Calculated properties

Task: estimate the HSE06 hybrid DFT result for LuIn4GaN6 [C2/m].
Answer: V/N 12.2 Å³ per atom

Q: What does r2SCAN+rVV10 give for MgLiCsS2 [No. 12]?
A: The V/N is 24.7 Å³ per atom.

Task: estimate the r2SCAN meta-GGA result for GeSn2 [No. 156].
Answer: V/N 31.2 Å³ per atom

Task: estimate the MACE-MPA-0 (machine-learned potential) result for LaNbSe4 [C2/c].
Answer: V/N 27.2 Å³ per atom

Task: estimate the PET-MAD-S 1.6 (machine-learned potential) result for TaZrCo4Si4 [No. 65] (biaxially strained by -0.8% in the (001) plane).
Answer: V/N 12.8 Å³ per atom

Task: estimate the PET-OMAD-S (machine-learned potential) result for Ga4PAs2Sb [P-4m2].
Answer: V/N 23.4 Å³ per atom

Q: What does optB88-vdW give for ordered SnS1.5Te0.5 [No. 6]?
A: The V/N is 26.4 Å³ per atom.

Task: estimate the PET-OMat-S+D3(BJ) (machine-learned potential) result for ordered Cd0.75Zn0.25Se [No. 160] (at a pressure of 4 GPa).
Answer: V/N 25.4 Å³ per atom

Q: What does HSE06 hybrid DFT give for Ga2In2N3Sb [No. 160] (at a pressure of 4 GPa)?
A: The V/N is 16.7 Å³ per atom.

Q: What does PET-OMat-S (machine-learned potential) give for Al2TlMn [No. 139] (remark: not the ground state)?
A: The V/N is 17.2 Å³ per atom.

Task: estimate the PET-OMat-S (machine-learned potential) result for Sc2AlIn [Fm-3m].
Answer: V/N 21.0 Å³ per atom

Q: What does DFT (PBEsol) give for Sn5PbSe6 [No. 12]?
A: The V/N is 26.6 Å³ per atom.

Q: What does TM give for NbZn2 [I4/mmm] (remark: doubtful: the cell isn't fully relaxed)?
A: The V/N is 14.9 Å³ per atom.
Measurements on NbZn2 (P63/mmc) find a volume of 15.02 Å³/atom (diffraction).

Q: What does HSE06 hybrid DFT give for ordered AlAs0.5Sb0.5 [No. 115] (biaxially strained by +2.4% in the (001) plane)?
A: The V/N is 26.6 Å³ per atom.

Q: What does r2SCAN meta-GGA give for In2S2Te [No. 109]?
A: The V/N is 32.2 Å³ per atom.

Task: estimate the HISS result for Pt2Ir [No. 12].
Answer: V/N 14.6 Å³ per atom

Q: What does DFT (PBEsol) give for Au3Sr2Ge [No. 166]?
A: The V/N is 22.0 Å³ per atom.

Q: What does r2SCAN meta-GGA give for Cs2POF5 [I4mm] (remark: doubtful: two programs disagree under PBEsol)?
A: The V/N is 19.6 Å³ per atom.

Task: estimate the rVV10 result for ordered ScInSe2.5S0.5 [No. 8].
Answer: V/N 26.9 Å³ per atom

Q: What does MACE-MPA-0 (machine-learned potential) give for TiVSi [P4/nmm]?
A: The V/N is 14.3 Å³ per atom.

Q: What does r2SCAN+D4 give for 8H-zinc(II) sulfide?
A: The V/N is 19.4 Å³ per atom.
In the lab, it shows a volume of 19.71 Å³/atom (8-layer polytype, diffraction).

Task: estimate the DFT (PBEsol) result for Mg2PH [No. 166].
Answer: V/N 14.3 Å³ per atom

Q: What does r2SCAN+rVV10+SOC give for ordered Hf0.6Ti0.4S0.2Se1.8 [No. 156]?
A: The V/N is 23.7 Å³ per atom.

Q: What does r2SCAN meta-GGA give for SnAlO3 [No. 162]?
A: The V/N is 13.8 Å³ per atom.

Q: What does r2SCAN-L give for YPt3Ga4 [P4/mmm]?
A: The V/N is 18.3 Å³ per atom.

Q: What does r2SCAN+D3(BJ) give for beta-V2O5 [P21/m] (-2.4% biaxial strain in the (001) plane)?
A: The V/N is 11.0 Å³ per atom.
In the lab, unstrained V2O5 (Pmmn) shows a volume of 12.80 Å³/atom (292 K, diffraction).

Task: estimate the DFT-LDA result for GaYLaSi [No. 216].
Answer: V/N 22.8 Å³ per atom

Task: estimate the HSE06+D3(BJ) result for ordered In0.125Ga0.875Se0.75S0.25 [No. 156] (uniaxial strain ∥ [11-20]: +2%).
Answer: V/N 23.6 Å³ per atom

Task: estimate the BEEF-vdW result for Nb5Ti2 [No. 166].
Answer: V/N 17.9 Å³ per atom

Q: What does BEEF-vdW give for CH5NO2 [No. 7]?
A: The V/N is 9.5 Å³ per atom.

Task: estimate the r2SCAN meta-GGA result for In4N3Sb [No. 156].
Answer: V/N 20.2 Å³ per atom

Q: What does HSE06 hybrid DFT give for Cs4Na2Li2TeSe3 [Fmm2] (at 6 GPa)?
A: The V/N is 27.3 Å³ per atom.